Calculated properties

Ba4Ge3O10 (I4/mmm) by SevenNet-0 (machine-learned potential) => energy of formation -2.2 eV/atom
MoNb2SiGe5 (C2) by PBEsol => energy of formation -0.4 eV/atom
Pd2V5 (I4/mmm) by PET-OMat-S (machine-learned potential) (remark: without LO-TO splitting) => top optical phonon 288 cm-1
Sn2CuNi8Pt (P3m1) by r2SCAN+rVV10 => energy of formation 0.0 eV/atom
PNO2F6 (C2/m), (001) in-plane biaxial strain of +2%, no out-of-plane cell relaxation by HSE06+D3 => calculated smallest direct gap 5.655 eV, energy relative to the unstrained cell -0.460 meV/atom, mean in-plane stress, positive in tension 0.535 GPa
barium stannate (R-3m) by PBEsol => energy of formation -2.2 eV/atom
SeO3 (Cmcm) by HSE06+D3 => longest distance from Se to its first shell of neighbours 1.597 Å
Cu2SrCaMg2Si2N6 (C2) by r2SCAN+rVV10 => calculated smallest direct gap 1.986 eV
Gd3O2F4 (I4/mmm) by r2SCAN => transverse speed of sound in a polycrystal 2.920 km/s, elastic Debye temperature 412.6 K
MnIr2Ge (Fm-3m) by HSE06 => calculated band gap 0.0 eV
Pt2NbS4Se2 (C2/m), P = 1.5 GPa by r2SCAN+D3(BJ) => longest distance from Pt to its first shell of neighbours 2.550 Å, change in volume -3.607 %
NbBiSr2O6 (C2/m) by MACE-MPA-0 (machine-learned potential) (remark: without LO-TO splitting) => top optical phonon 687 cm-1
Al6CoGe2 (P-62m), ordered P-62m structure with 42% unlike-atom pairs by PBEsol => density of states within about 0.4 eV of the Fermi level 0.425 states/eV per atom
C8H4N2 (P2_1/c), P = 2 GPa by LDA => calculated band gap 3.0 eV
HfZrGe2O8 (Cm) by PBEsol => calculated band gap 3.5 eV
Zr3TiAs4 (P3m1), at 5 GPa by HSE06 => density of states within about 0.2 eV of the Fermi level 0.248 states/eV per atom
Ni6Pt4YLa (Immm), alternating spin-up and spin-down (010) planes by r2SCAN => density of states within about 0.4 eV of the Fermi level 0.820 states/eV per atom, largest spin moment on one atom 0.590 μB
VSn4 (I-42m) by optPBE-vdW => net moment 0.0 μB/atom
InAg4Sc5 (P4/mmm), +2.25% (001) biaxial strain by r2SCAN => volume 21 Å³/atom
Zr2GeSiO8 (I-4) by r2SCAN => volume 10 Å³/atom
CoCu2Se3 (Pmmn) by r2SCAN => density 6.707 g/cm³, mean distance to the nearest neighbour 2.414 Å, lattice constant a 5.081 Å, lattice constant b 11.45 Å, lattice constant c 3.599 Å, mean distance from the Se site to its 4 nearest neighbours 2.462 Å
cubic lead hafnate by PBEsol => volume 14 Å³/atom; vs lab value: PbHfO3 (Pbam): volume 13.97 Å³/atom (diffraction)
ZrZnSnAl (Pmmm) by PET-OMat-S (machine-learned potential) (remark: without LO-TO splitting) => top optical phonon 283 cm-1
PdCoFeV (Pmmm) by PBEsol+SOC (remark: doubtful) => net moment 0.5 μB/atom